{"compound": "Sn2O3", "space_group": "C2/m", "system": "isolated sheet, 1 monolayer", "method": "rVV10", "ionization potential (IP) [eV]": 5.56}
{"compound": "CdCu2GeS3Te", "space_group": "Cm", "system": "(010)-oriented surface, t_film = 11.9 Å", "method": "hybrid DFT (HSE06)", "average nearest-neighbor distance [Å]": 2.312, "film thickness measured between the outermost atomic centers [Å]": 11.79, "shortest nearest-neighbor distance [Å]": 2.138}
{"compound": "Ga2Ti2Y", "space_group": "I4/mmm", "system": "(100)-oriented surface, t_film = 4.0 Å", "method": "DFT (PBEsol)", "D(E) averaged from about 0.2 eV below to about 0.2 eV above EF [states/eV per atom]": 1.139, "spin polarization P close to the Fermi level [%]": 15.03, "largest on-site spin moment [μ_B]": 0.849}
{"compound": "ZnAg2SiS4", "space_group": "Pc", "system": "tellurium at the sulfur position (Te_S) (site 4 of 4), 1 of 16 replaced", "measured": "undoped ZnAg2SiS4 (Pc): optical gap = 3.28 eV (at an unstated temperature, by diffuse reflectance spectroscopy)", "method": "DFT (r2SCAN)", "computed largest Eg near the Fermi energy [eV]": 2.076, "computed energy gap between occupied and unoccupied states [eV]": 2.076}
{"compound": "Sr2PtAuN", "space_group": "P4/mmm", "system": "neutral Au-on-Sr antisite, 30-atom cell", "method": "DFT (PBEsol)", "D(E) averaged from about 0.4 eV below to about 0.4 eV above EF [states/eV per atom]": 0.406}
{"compound": "HfZrAg", "space_group": "I4mm", "system": "(110) surface, 9.0 Å film", "method": "rev-vdW-DF2", "workfunction [eV]": 3.99}
{"compound": "AlZnCuNi", "space_group": "P4mm", "system": "neutral copper-on-zinc antisite (Cu_Zn), vs. pure elements, 32 atoms/cell", "method": "DFT (PBEsol)", "defect formation energy [eV]": 0.28}
{"compound": "ZnCa3Sr", "space_group": "Cm", "system": "(010)-oriented surface, t_film = 4.1 Å", "method": "DFT (r2SCAN)", "average nearest-neighbor distance [Å]": 3.163, "film thickness measured between the outermost atomic centers [Å]": 3.770, "shortest nearest-neighbor distance [Å]": 3.012}
{"compound": "TaTl3S3Se", "space_group": "R3m", "system": "indium at the thallium position (In_Tl), 1 of 12 replaced", "method": "hybrid DFT (HSE06)", "computed largest Eg near the Fermi energy [eV]": 2.819, "computed energy gap between occupied and unoccupied states [eV]": 2.819}
{"compound": "GaNiCoFe", "space_group": "I-4m2", "system": "gold at the cobalt position (Au_Co), 1 of 8 replaced", "method": "MACE-MPA-0 (machine-learned potential)", "substitutional energy [eV]": 0.85}
{"compound": "CaNiSi2", "system": "(11-20) film, about 8 Å thick (on the ordered crystal's own axes), with Sr for the outermost Ca", "method": "hybrid DFT (HSE06)", "computed Eg [eV]": 0.00}
{"compound": "SnSrS2F", "space_group": "P4/nmm", "system": "(100)-oriented surface, t_film = 3.9 Å", "method": "hybrid DFT (HSE06)", "computed Eg [eV]": 0.00}
{"compound": "beta-MoMgO4", "measured": "band gap = 4.97 eV (single crystal, optical absorption edge)", "method": "DFT (LDA)", "computed largest Eg near the Fermi energy [eV]": 3.847, "computed energy gap between occupied and unoccupied states [eV]": 3.847}
{"compound": "TaRh2Al", "space_group": "P4/mmm", "system": "(110) surface, 6.1 Å film", "method": "HSE03", "remark": "doubtful", "D(E) averaged from about 0.2 eV below to about 0.2 eV above EF [states/eV per atom]": 0.485}
{"compound": "Mo2W3S6Se4", "space_group": "Cm", "system": "isolated sheet, 2L", "method": "rev-vdW-DF2", "computed Eg (direct) [eV]": 1.579}
{"compound": "MoCoCa2O6", "space_group": "I4/m", "method": "DFT (r2SCAN)", "mass density [g cm⁻³]": 4.800, "average nearest-neighbor distance [Å]": 2.029, "unit-cell edge length a [Å]": 5.352, "cell length c [Å]": 7.996, "average distance between Ca and its 12 nearest neighbours [Å]": 2.744}